Simulation summary

AuAlSe2 (P3m1) | LAK (remark: doubtful: it includes the strain energy of another functional's geometry) | formation enthalpy -0.35 eV per atom
zinc silicon nitride (P-6m2) | DFT (PBE) (remark: doubtful) | mean density of states in a window of roughly ±0.2 eV centred on E<sub>F</sub> 0.105 states/eV per atom
osmium diselenide (Pa-3) | MACE-MPA-0 (machine-learned potential) | cell volume per atom 17.9 Å3/atom [measured: volume = 17.52 Å³/atom (diffraction)]
MgZnO<sub>2</sub> (P3m1), -2.25% uniaxial deformation along [11-20], cell otherwise fixed | DFT (PBE) | average electron effective mass 0.28 m₀
BST 50/50 (Cm) | DFT (PBE) | cell volume per atom 12.9 Å3/atom
CdHgSe<sub>2</sub> (R3m), under biaxial strain of -2% in the (0001) plane | HSEsol | calculated smallest valence-to-conduction band gap at the same k-point 0.413 eV
InGa<sub>7</sub>Se<sub>7</sub>S (P3m1), +2% uniaxial deformation along [11-20], cell otherwise fixed | PBE+D3(BJ) | mean nearest-neighbor separation 2.481 Å | shortest Se–X distance (X in the first shell) 2.488 Å | longest Se bond length in the first coordination shell 2.504 Å
molybdic oxide-II | DFT-LDA | total energy with respect to the P21/c structure 41.04 meV atom⁻¹
W<sub>3</sub>NbC<sub>4</sub> (P4/mmm) | MACE-MPA-0 (machine-learned potential) | cell volume per atom 10.8 Å3/atom
zirconium oxide (Pca2<sub>1</sub>), under biaxial strain of +1% in the (100) plane | PET-OMat-S (machine-learned potential) | total energy per atom referenced to zero strain 3.000 meV atom⁻¹ | mean in-plane stress σ<sub>∥</sub> (positive = tensile) 4.106 GPa
KBiZr<sub>2</sub>O<sub>6</sub> (C2/m), under biaxial strain of -0.75% in the (010) plane | MACE-MPA-0 (machine-learned potential) | cell volume per atom 18.8 Å3/atom
Hf<sub>5</sub>NbN<sub>6</sub> (P-3m1), under biaxial strain of -0.5% in the (0001) plane | DFT (PBE) | mean density of states in a window of roughly ±0.4 eV centred on E<sub>F</sub> 0.323 states/eV per atom | total energy per atom referenced to zero strain 0.964 meV atom⁻¹ | mean in-plane stress σ<sub>∥</sub> (positive = tensile) -2.358 GPa